Benchmark for spinel MgSc2Se4

Band gap. Calculations give 1.53 eV with DFT-r2SCAN, 1.90 eV with HSE06, with r2SCAN's spin-orbit correction, 1.87 eV with mBJ, 1.50 eV with r2SCAN+rVV10, 1.01 eV with rev-vdW-DF2, 1.03 eV with AM05, 2.71 eV with GW (G₀W₀@r2SCAN), 1.25 eV with TM, 2.47 eV with an optimally tuned hybrid with spin-orbit coupling, 2.03 eV with DFT-HSE06, 0.88 eV with DFT (LDA), 1.00 eV with DFT-PBEsol, 1.07 eV with DFT-PBE and 1.01 eV with rVV10. Measurements give 2.3 eV (optical gap, a weak edge, below a stronger one near 2.8 eV, at 295 K, from a Tauc plot of absorption, on a powder).

Lattice constant a. Calculations give 11.18 Å with DFT-r2SCAN, 11.09 Å with DFT-PBEsol, 11.17 Å with DFT-HSE06 and 11.22 Å with DFT-PBE. Measurements give 11.128 Å (powder X-ray diffraction) and 11.118 Å (spinel).